First-principles data

Task: estimate the SevenNet-0 (machine-learned potential) result for Nb4CuIn (space group I422, No. 97).
Answer: formation energy 0.16 eV per atom

Q: What does r2SCAN meta-GGA give for SrAl2 (space group Imma, No. 74)?
A: The volume is 25.1 Å³ per atom.

Task: estimate the TPSSh result for ZrRhP (space group F-43m, No. 216).
Answer: calculated smallest direct gap 2.207 eV

Task: estimate the r2SCAN meta-GGA result for ZnHg4Te5 (space group R3m, No. 160).
Answer: density 7.335 g/cm³, mean distance to the nearest neighbour 2.785 Å, lattice constant a 4.583 Å, lattice constant c 56.23 Å and mean distance from the Zn site to its 4 nearest neighbours 2.724 Å

Q: What does GGA-PBEsol give for Cs2NaAsBr2Cl4 (space group I4/mmm, No. 139)?
A: The volume is 30.2 Å³ per atom.

Q: What does CAM-B3LYP give for InGa3AlAs2Sb3 (space group Cm, No. 8) (3 GPa)?
A: The calculated smallest direct gap is 3.767 eV.

Task: estimate the GGA-PBEsol result for CdHgSe2 (space group Cm) (-1.5% biaxial strain in the (001) plane).
Answer: lowest optical phonon at the zone centre (negative if imaginary) 19.87 cm⁻¹

Task: estimate the GGA-PBEsol result for BeGaAlSe4 (space group I-4, No. 82) ((001)-plane biaxial strain: +0.8%).
Answer: calculated band gap 1.71 eV

Q: What does MACE-MPA-0 (machine-learned potential) give for B2 AuZn (space group Pm-3m, No. 221)?
A: The formation energy is -0.21 eV per atom.
In experiments on AuZn (Pm-3m), the formation enthalpy is -46.1 kJ/mol (298 K).

Task: estimate the MACE-MPA-0 (machine-learned potential) result for CsO3Cl (space group P2_1/m, No. 11).
Answer: volume 24.0 Å³ per atom
As measured, CsO3Cl (R3m) has a volume of 19.67 Å³/atom (298 K, diffraction).

Task: estimate the r2SCAN meta-GGA result for HgCd2S2Se (space group I-4m2, No. 119).
Answer: calculated band gap 0.72 eV

Task: estimate the PET-OMAD-S (machine-learned potential) result for CsSrScI6 (space group P312) (remark: without LO-TO splitting).
Answer: highest zone-center phonon frequency 208 cm⁻¹

Task: estimate the GGA-PBEsol result for CaMg2Bi2 (space group P-3m1, No. 164) ((0001)-plane biaxial strain: -0.75%).
Answer: volume 29.2 Å³ per atom
When unstrained CaMg2Bi2 (P-3m1) is measured, the volume is 29.57 Å³/atom (173 K, diffraction).

Task: estimate the GGA-PBEsol result for BaZnPH (space group P3m1, No. 156).
Answer: mean electron effective mass 0.21 electron masses

Task: estimate the optPBE-vdW result for GeSi3 (space group P-4m2, No. 115).
Answer: calculated band gap 0.51 eV

Q: What does r²SCAN-L give for LuCoIrGe2 (space group I-4m2, No. 119)?
A: The volume is 16.4 Å³ per atom.